Within MACE-MPA-0 (machine-learned potential), Ti2CoCuSb2 (R3m) is found to have a polycrystalline shear modulus in the Voigt-Reuss-Hill approximation of 56.48 GPa, a VRH Young's modulus of 146.6 GPa, a single-crystal elastic constant C11 of 197.3 GPa, a single-crystal elastic constant C12 of 82.69 GPa, a single-crystal elastic constant C13 of 82.07 GPa and a single-crystal elastic constant C33 of 200.7 GPa.
TiNbN2 (P-6m2) was studied in MACE-MPA-0 (machine-learned potential), where its polycrystalline shear modulus in the Voigt-Reuss-Hill approximation equals 176.2 GPa, its VRH Young's modulus equals 439.4 GPa, its single-crystal elastic constant C11 equals 561.0 GPa, its single-crystal elastic constant C12 equals 160.3 GPa, its single-crystal elastic constant C13 equals 162.4 GPa and its single-crystal elastic constant C33 equals 512.2 GPa.
Measurements on CdTe (F-43m) find a shear modulus of 13.9 GPa (polycrystal), a Young's modulus of 36.52 GPa (cubic), a C11 of 53.8 GPa (293 K), a C12 of 37.4 GPa (zinc blende, 298 K), a C44 of 19.6 GPa (zincblende, 77 K) and a Poisson's ratio of 0.41 (zincblende). zinc-blende CdTe was studied in LDA, where its polycrystalline shear modulus in the Voigt-Reuss-Hill approximation equals 15.03 GPa, its VRH Young's modulus equals 40.68 GPa, its single-crystal elastic constant C11 equals 58.33 GPa, its single-crystal elastic constant C12 equals 40.17 GPa, its single-crystal elastic constant C44 equals 21.07 GPa and its VRH Poisson's ratio equals 0.353.
Cu2InAlO4 (C2/m) was studied in SevenNet-l3i5+D3(BJ) (machine-learned potential), where its polycrystalline shear modulus in the Voigt-Reuss-Hill approximation equals 52.09 GPa, its VRH Young's modulus equals 140.7 GPa, its VRH Poisson's ratio equals 0.351, its longitudinal acoustic velocity (polycrystalline average) equals 6.244 km/s, its vt (polycrystal) equals 2.995 km/s and its θD from the mean sound velocity equals 439.2 K.
Within SevenNet-l3i5 (machine-learned potential), tetragonal SnPbTe2 (#123) is found to have a polycrystalline shear modulus in the Voigt-Reuss-Hill approximation of 21.83 GPa, a VRH Young's modulus of 55.05 GPa, a ΔE_mix vs. Fm-3m SnTe and Fm-3m PbTe of 3.312 meV/atom, a VRH Poisson's ratio of 0.261, a longitudinal acoustic velocity (polycrystalline average) of 3.095 km/s and a vt (polycrystal) of 1.760 km/s.
In3P2As (I-4m2) was studied in r2SCAN, where its polycrystalline shear modulus in the Voigt-Reuss-Hill approximation equals 32.40 GPa, its VRH Young's modulus equals 83.29 GPa, its single-crystal elastic constant C11 equals 115.2 GPa, its single-crystal elastic constant C12 equals 28.34 GPa, its single-crystal elastic constant C13 equals 50.59 GPa and its single-crystal elastic constant C33 equals 92.80 GPa.
orthorhombic ordered Cd0.5Hg0.25Zn0.25S0.5Se0.5 (#39) was studied in PET-OMAD-S (machine-learned potential), where its polycrystalline shear modulus in the Voigt-Reuss-Hill approximation equals 17.92 GPa, its VRH Young's modulus equals 48.73 GPa, its largest normal-mode wavenumber at the simulation cell's Brillouin-zone center equals 284.6 1/cm, its ΔE_mix vs. Pmm2 Cd3ZnS2Se2 and Pmm2 Hg3ZnS2Se2 equals 1.553 meV/atom, its VRH Poisson's ratio equals 0.360 and its longitudinal acoustic velocity (polycrystalline average) equals 3.718 km/s.
monoclinic ordered Zr0.5Ti0.5NbN2 (#12) was studied in PET-MAD-S 1.6 (machine-learned potential), where its polycrystalline shear modulus in the Voigt-Reuss-Hill approximation equals 126.2 GPa and its VRH Young's modulus equals 322.7 GPa.
Experiment gives Ge (Fd-3m) a shear modulus of 52 GPa (diamond cubic, 300 K, square root of c44(c11-c12)/2 from single-crystal constants), a Young's modulus of 132 GPa, a C11 of 128.8 GPa (300 K), a C12 of 48.3 GPa (single crystal, 298 K, adiabatic), a C44 of 67.1 GPa (at room temperature, by ultrasonic waves, on a single crystal) and a Poisson's ratio of 0.278 (cubic). Ge-I was studied in GFN1-xTB (tight binding), where its polycrystalline shear modulus in the Voigt-Reuss-Hill approximation equals 29.68 GPa, its VRH Young's modulus equals 78.04 GPa, its single-crystal elastic constant C11 equals 102.0 GPa, its single-crystal elastic constant C12 equals 54.13 GPa, its single-crystal elastic constant C44 equals 34.26 GPa and its VRH Poisson's ratio equals 0.315.
Within MACE-MPA-0+D3(BJ) (machine-learned potential), monoclinic PbCdI4 (#10) is found to have a polycrystalline shear modulus in the Voigt-Reuss-Hill approximation of 7.26 GPa, a VRH Young's modulus of 18.52 GPa and a VRH Poisson's ratio of 0.276.
monoclinic NaBiZrTiO6 (#8) was studied in PBE, where its polycrystalline shear modulus in the Voigt-Reuss-Hill approximation equals 23.89 GPa, its VRH Young's modulus equals 61.14 GPa, its largest normal-mode wavenumber at the simulation cell's Brillouin-zone center equals 827.9 1/cm, its ΔE_mix vs. C2/m NaBiTi2O6 and C2/m NaBiZr2O6 equals 2.981 meV/atom, its VRH Poisson's ratio equals 0.280 and its longitudinal acoustic velocity (polycrystalline average) equals 4.088 km/s.
Within PBEsol, tetragonal ordered NaZn0.75Hg0.25As (#121) is found to have a polycrystalline shear modulus in the Voigt-Reuss-Hill approximation of 18.91 GPa, a VRH Young's modulus of 49.12 GPa, a largest normal-mode wavenumber at the simulation cell's Brillouin-zone center of 210.0 1/cm, a ΔE_mix vs. P4/nmm NaZnAs and P4/nmm NaHgAs of 9.609 meV/atom, a VRH Poisson's ratio of 0.298 and a longitudinal acoustic velocity (polycrystalline average) of 3.543 km/s.